DFT results

formula, space group, case, method, remark, result, experiment
Co₃Nb₂Ru, "R3̄m, rhombohedral", -, MACE-MPA-0 (machine-learned potential), -, elastic constant C44 76.17 GPa; Poisson's ratio (Hill average) 0.364; longitudinal speed of sound in a polycrystal 6.132 km/s; transverse speed of sound in a polycrystal 2.833 km/s; elastic Debye temperature 399.8 K, -
hexagonal magnesium diboride, -, -, MACE-MPA-0 (machine-learned potential), -, elastic constant C44 69.99 GPa; Poisson's ratio (Hill average) 0.215; longitudinal speed of sound in a polycrystal 10.76 km/s; transverse speed of sound in a polycrystal 6.487 km/s; elastic Debye temperature 1010 K, "Poisson's ratio 0.181 (ceramic, resonant ultrasound spectroscopy), Debye temperature 1050 K (calorimetric, specific heat)"
Mg2Cu, Fm-3m, on the lattice of Mg2Ni, LDA, -, elastic constant C44 4.54 GPa; Poisson's ratio (Hill average) 0.424; longitudinal speed of sound in a polycrystal 4.939 km/s; transverse speed of sound in a polycrystal 1.797 km/s; elastic Debye temperature 232.4 K, -
CaCu, "Pm3̄m, cubic", on the lattice of CaZn, PBEsol, -, elastic constant C44 17.73 GPa; Poisson's ratio (Hill average) 0.243; longitudinal speed of sound in a polycrystal 3.757 km/s; transverse speed of sound in a polycrystal 2.188 km/s; elastic Debye temperature 251.9 K, -
CaTiCl6, R-3, -, PET-OMat-S (machine-learned potential), -, elastic constant C44 16.41 GPa; Poisson's ratio (Hill average) 0.188; longitudinal speed of sound in a polycrystal 3.430 km/s; transverse speed of sound in a polycrystal 2.126 km/s; elastic Debye temperature 233.4 K, -
CaOsFeP2, I-4m2, -, MACE-MPA-0 (machine-learned potential), -, elastic constant C44 56.40 GPa; Poisson's ratio (Hill average) 0.216; longitudinal speed of sound in a polycrystal 4.767 km/s; transverse speed of sound in a polycrystal 2.868 km/s; elastic Debye temperature 377.8 K, -
CdPt₆Ti, "P4/mmm, tetragonal", -, PET-OMat-S (machine-learned potential), -, elastic constant C44 91.48 GPa; Poisson's ratio (Hill average) 0.332; longitudinal speed of sound in a polycrystal 4.167 km/s; transverse speed of sound in a polycrystal 2.092 km/s; elastic Debye temperature 278.1 K, -
CrN₄Ti₄, "I4/m, tetragonal", -, PET-OMat-S (machine-learned potential), -, elastic constant C44 113.8 GPa; Poisson's ratio (Hill average) 0.217; longitudinal speed of sound in a polycrystal 8.071 km/s; transverse speed of sound in a polycrystal 4.853 km/s; elastic Debye temperature 734.5 K, -
Al₄LuPd₅, "P4/mmm, tetragonal", -, PET-OMat-S (machine-learned potential), -, elastic constant C44 58.25 GPa; Poisson's ratio (Hill average) 0.347; longitudinal speed of sound in a polycrystal 4.711 km/s; transverse speed of sound in a polycrystal 2.282 km/s; elastic Debye temperature 305.4 K, -
BCoMgPt₂, "P4/mmm, tetragonal", on the lattice of MgCoNi2B, PET-OMat-S (machine-learned potential), -, elastic constant C44 98.75 GPa; Poisson's ratio (Hill average) 0.340; longitudinal speed of sound in a polycrystal 6.280 km/s; transverse speed of sound in a polycrystal 3.092 km/s; elastic Debye temperature 460.5 K, -
InGaAlSb3, I4mm, -, PET-MAD-S 1.6 (machine-learned potential), -, elastic constant C44 21.76 GPa; Poisson's ratio (Hill average) 0.289; longitudinal speed of sound in a polycrystal 3.858 km/s; transverse speed of sound in a polycrystal 2.101 km/s; elastic Debye temperature 232.8 K, -
CoIrMnSn, "F4̄3m, cubic", -, HSE06, -, elastic constant C44 105.2 GPa; largest spin moment on one atom 4.098 μB; Poisson's ratio (Hill average) 0.301; longitudinal speed of sound in a polycrystal 4.585 km/s; transverse speed of sound in a polycrystal 2.445 km/s; elastic Debye temperature 329.3 K, -
Fe₄TaV, "F4̄3m, cubic", -, r²SCAN, "doubtful: the cells may be in different spin or electronic states, so their differences needn't come from the stated change", elastic constant C44 119.1 GPa; largest spin moment on one atom 2.415 μB, -
CsRbPtC2, P3m1, -, MACE-MPA-0 (machine-learned potential), -, elastic constant C44 3.07 GPa; Poisson's ratio (Hill average) 0.332, -
Al₃Mo₂, "I4/mmm, tetragonal", -, MACE-MPA-0 (machine-learned potential), -, elastic constant C44 71.86 GPa; Poisson's ratio (Hill average) 0.359, -
Hf₆RhRu, "I4/mmm, tetragonal", -, PET-OMat-S (machine-learned potential), -, elastic constant C44 67.11 GPa; Poisson's ratio (Hill average) 0.305; longitudinal speed of sound in a polycrystal 3.938 km/s; transverse speed of sound in a polycrystal 2.084 km/s; elastic Debye temperature 257.1 K, -